formula	space group	method	result	experimental value
huntite-type Al3B4O12Y	-	LDA	unit-cell parameter a 9.227 Å; unit-cell parameter c 7.115 Å	a = 9.295 Å
cesium erbium zinc selenide (CsErZnSe3)	Cmcm	PBEsol	unit-cell parameter a 4.075 Å; lattice parameter b 15.792 Å; unit-cell parameter c 10.725 Å	a = 4.117, b = 15.816, c = 10.857 Å (153 K, diffraction, on the paper's own axes)
L12 Cu3Pt	-	SCAN	unit-cell parameter a 3.665 Å	a = 3.68 Å (cP4)
Ba2TbNbO6	I4/m	r2SCAN+D3	unit-cell parameter a 5.955 Å; unit-cell parameter c 8.500 Å	a = 5.984, c = 8.482 Å (diffraction)